First-principles data

compound	space group	case	theory	remark	calculated band gap [eV]	experimental value
Sc2Se2Te	C2/m	-	HSE06	-	0.73	-
IrOs3Te8	R-3	-	r²SCAN+rVV10	-	0.00	-
ordered K0.25Na0.75AlSiO4	P2_1	-	r²SCAN+rVV10	-	5.32	-
Si2Te	Cmcm	-	r²SCAN+D4	-	0.00	-
Ga2Mn6Sn4Tm	P6/mmm	-	r2SCAN	4f levels left out	0.00	-
BaH6Pt	R-3m	-	HSE06	-	3.74	-
rubidium ditungstate	P2_1/c	-	HSE06	-	3.93	-
Fe3In3Sn4	Im-3m	-	r2SCAN	-	0.00	-
CaGa2GeN4	I-42m	-	HSE06	-	2.83	-
B4CCl6O	Pnma	-	rev-vdW-DF2	-	3.54	-
ordered Sn0.5Ge0.5O2	Cmmm	-	r²SCANh	-	2.91	-
Ti3SiC2	P63/mmc	no spin	r2SCAN	-	0.00	Ti3SiC2 (P63/mmc): band gap 0 eV (a metal, no gap)